PET-OMat-S (machine-learned potential) run on Ca6TiS8 (space group Fm-3m) (remark: without LO-TO splitting) finished: highest phonon wavenumber at q = 0 (without LO–TO splitting) = 281 cm-1
PBEsol run on MgY2Au (space group P4/mmm) (remark: without LO-TO splitting) finished: highest phonon wavenumber at q = 0 (without LO–TO splitting) = 228 cm-1
r²SCAN run on Ga6N2P2SbAs (space group P1), on the lattice of Al6N2P2SbAs (remark: without LO-TO splitting) finished: highest phonon wavenumber at q = 0 (without LO–TO splitting) = 607 cm-1
PET-MAD-S 1.6 (machine-learned potential) run on Rb2NaIrCl6 (space group I4/m) (remark: without LO-TO splitting) finished: highest phonon wavenumber at q = 0 (without LO–TO splitting) = 349 cm-1
SevenNet-l3i5 (machine-learned potential) run on K2CaPbO4 (space group P2/m) (remark: without LO-TO splitting) finished: highest phonon wavenumber at q = 0 (without LO–TO splitting) = 460 cm-1
PBEsol run on BaZnS2O8 (space group R-3) (remark: without LO-TO splitting) finished: highest phonon wavenumber at q = 0 (without LO–TO splitting) = 1133 cm-1
HSE06 run on Na2LiRhH6 (space group P-3m1), -1.6% biaxial strain in the (0001) plane (remark: without LO-TO splitting) finished: highest phonon wavenumber at q = 0 (without LO–TO splitting) = 1940 cm-1
PBEsol run on LaYV2O8 (space group I-4m2), at 9 GPa (remark: without LO-TO splitting) finished: highest phonon wavenumber at q = 0 (without LO–TO splitting) = 942 cm-1
PET-OMat-S (machine-learned potential) run on Pb6SSe5 (space group C2/m), +1% biaxial strain in the (100) plane, other dimensions held (remark: without LO-TO splitting) finished: highest phonon wavenumber at q = 0 (without LO–TO splitting) = 154 cm-1
PBEsol run on BeCdGe2As4 (space group I-4), -2% uniaxial strain along [001] (remark: without LO-TO splitting) finished: highest phonon wavenumber at q = 0 (without LO–TO splitting) = 481 cm-1
r²SCAN run on Au2SbAsS4 (space group P1), -1% biaxial strain in the (010) plane (remark: without LO-TO splitting) finished: highest phonon wavenumber at q = 0 (without LO–TO splitting) = 413 cm-1
r²SCAN run on In2Al2P3As (space group P-4m2), on the lattice of In2Ga2P3As (remark: without LO-TO splitting) finished: highest phonon wavenumber at q = 0 (without LO–TO splitting) = 424 cm-1
r²SCAN run on LuSc3O6 (space group R3), on the lattice of LaSc3O6 (remark: without LO-TO splitting) finished: highest phonon wavenumber at q = 0 (without LO–TO splitting) = 600 cm-1
PBEsol run on BaSe3 (space group P4/mbm) (remark: without LO-TO splitting) finished: highest phonon wavenumber at q = 0 (without LO–TO splitting) = 189 cm-1
rVV10 run on tetradymite-type Sb2SeTe2, at 3 GPa (remark: without LO-TO splitting) finished: highest phonon wavenumber at q = 0 (without LO–TO splitting) = 176 cm-1 [expt.: Sb2SeTe2 (rhombohedral tetradymite-type, R-3m) at ambient pressure: highest zone-centre phonon = 168 cm⁻¹ (300 K, polarised micro-Raman)]
HSE06 run on Gd3YO (space group Pm-3m), at 0.5 GPa (remark: without LO-TO splitting) finished: highest phonon wavenumber at q = 0 (without LO–TO splitting) = 210 cm-1
PBEsol run on BaAg2SiSe4 (space group I-42m), +1% biaxial strain in the (001) plane (remark: without LO-TO splitting) finished: highest phonon wavenumber at q = 0 (without LO–TO splitting) = 400 cm-1
r²SCAN run on Cd2Be3S2Te3 (space group R3m) (remark: without LO-TO splitting) finished: highest phonon wavenumber at q = 0 (without LO–TO splitting) = 517 cm-1
PBEsol run on BeZnTe2 (space group P3m1), -2.25% biaxial strain in the (0001) plane (remark: without LO-TO splitting) finished: highest phonon wavenumber at q = 0 (without LO–TO splitting) = 473 cm-1
PBEsol run on InGa4P2Bi3 (space group R3m) (remark: without LO-TO splitting) finished: highest phonon wavenumber at q = 0 (without LO–TO splitting) = 327 cm-1
SevenNet-l3i5 (machine-learned potential) run on BaSrAgZn (space group R3m) (remark: without LO-TO splitting) finished: highest phonon wavenumber at q = 0 (without LO–TO splitting) = 159 cm-1
r²SCAN run on SrZrSO6 (space group P312), +2.4% shear strain between [11-20] and [0001] (remark: without LO-TO splitting) finished: highest phonon wavenumber at q = 0 (without LO–TO splitting) = 753 cm-1
r²SCAN run on Mg3Cd5S8 (space group R3m) (remark: without LO-TO splitting) finished: highest phonon wavenumber at q = 0 (without LO–TO splitting) = 392 cm-1
r2SCAN+D3(BJ) run on AsCl2Br (space group P1) (remark: without LO-TO splitting) finished: highest phonon wavenumber at q = 0 (without LO–TO splitting) = 361 cm-1